Simulation summary

(100)-oriented AgKS₄Sb₂ surface (space group No. 5), thickness t = 13.6 Å by r2SCANh -> theoretical band gap 2.3 eV
GeLaSn (space group No. 119) by r²SCAN -> near-Fermi-level density of states (DOS, window half-width ≈ 0.2 eV) 0.388 states/eV per atom
rock-salt SrS (space group Fm-3m), (110) surface, 12.8 Å film by LDA -> IP 3.9 eV
Li3AgH4F8 (space group R-3m) by vdW-DF2 -> mean atomic volume 11 Å³/atom
sodium hydride (NaH) (space group No. 225) by r2SCAN+D4 -> mean atomic volume 14 Å³/atom [experiment: volume 14.53 Å³/atom (diffraction)]
(0001)-oriented ordered W₀.₈Mo₀.₂ surface (space group No. 166), thickness t = 9.1 Å by MACE-MPA-0 (machine-learned potential) -> surface energy per unit area 3.9 J m⁻²
(100)-oriented FeB-type titanium monosilicide surface, thickness t = 9.8 Å by LDA -> WF 3.3 eV
InSbTe₃ (space group No. 160), 2D form, 1L by LDA -> cleavage energy Ecl 0.3 J m⁻²
zinc-blende CdTe (space group F-43m) by Stillinger-Weber (force field) -> shear modulus (VRH average) 19.92 GPa, Hill Young's modulus EH 51.71 GPa, elastic stiffness c11 63.38 GPa, elastic stiffness c12 32.25 GPa, elastic stiffness c44 23.50 GPa, ν (Hill average) 0.298 [experiment: shear modulus 14.2 GPa, Young's modulus 38 GPa (polycrystal, 298 K), C11 56.2 GPa (zinc blende, 77 K), C12 38.4 GPa (zincblende), C44 19.94 GPa (zincblende, 298 K), Poisson's ratio 0.41 (zincblende)]
α-Ti (space group P63/mmc), Hf substituting for Ti, 1 in 36 by PBEsol -> near-Fermi-level density of states (DOS, window half-width ≈ 0.4 eV) 1.304 states/eV per atom
rhodium (Rh), (111) face, thickness t = 11.1 Å by PBE -> WF 5.2 eV [experiment: work function 5.2 eV (single crystal, (111) face)]
CGeSiSn (space group No. 156) by SevenNet-l3i5 (machine-learned potential) -> mean atomic volume 19 Å³/atom
(010)-oriented ordered CsK₀.₅Rb₀.₅S₃ surface (space group No. 8), thickness t = 7.6 Å by PET-MAD-S 1.6 (machine-learned potential) -> surface energy per unit area 0.3 J m⁻²
(11-20)-oriented ordered Cd₀.₅Hg₀.₅Se₀.₅Te₀.₅ surface (space group No. 156), thickness t = 9.1 Å by r²SCAN -> surface energy per unit area 0.2 J m⁻²
GaInO₃ (space group No. 155), H replacing O (2-fold site), 4.17% H-doped by PBE -> a-axis lattice constant 5.362 Å, unit-cell parameter c 14.16 Å, mean distance between the dopant and its 2 nearest neighbours 1.957 Å, relative change in mean atomic volume 1.430 %
SSeTi (space group No. 186) by LDA (remark: doubtful: it includes the strain energy of another functional's geometry) -> formation energy -1.2 eV atom⁻¹
(11-20)-oriented CoCu surface (space group No. 187), thickness t = 6.1 Å by PW91 -> net magnetic moment μ 0.9 Bohr magnetons per atom
LiAgCl2 (space group C2/m), Na substituting for Li, 1 in 8 by PBE0@PBE -> theoretical largest gap near EF 4.289 eV, theoretical energy of the lowest unoccupied state relative to the highest occupied state 4.289 eV
Bi₃La₄Pt₄Sb (space group No. 215) by PBEsol -> bulk modulus K 90 GPa
zinc-blende AlAs (space group F-43m), (110) surface, 6.0 Å film by PBEsol -> IP 5.4 eV [experiment: AlAs (F-43m): ionisation energy 6 eV]
Ge₂PbSi₂Sn (space group No. 8) by PBEsol -> near-Fermi-level density of states (DOS, window half-width ≈ 0.4 eV) 0.087 states/eV per atom, mixing enthalpy with respect to Cm SnGeSi and Cm PbGeSi 5.807 meV atom⁻¹
Al₆AsSb₅ (space group No. 6) by PW91 -> theoretical largest gap near EF 0.737 eV, theoretical energy of the lowest unoccupied state relative to the highest occupied state 0.737 eV
(11-20)-oriented N₂NbZr surface (space group No. 187), thickness t = 9.2 Å by PBE -> near-Fermi-level density of states (DOS, window half-width ≈ 0.2 eV) 0.564 states/eV per atom
GaInSe₃ (space group No. 160) by PBE+D3(BJ) -> a-axis lattice constant 3.934 Å, unit-cell parameter c 28.41 Å, calculated density 5.513 g cm⁻³, average distance from each atom to its closest neighbor 2.519 Å, average spacing between adjacent layers 9.471 Å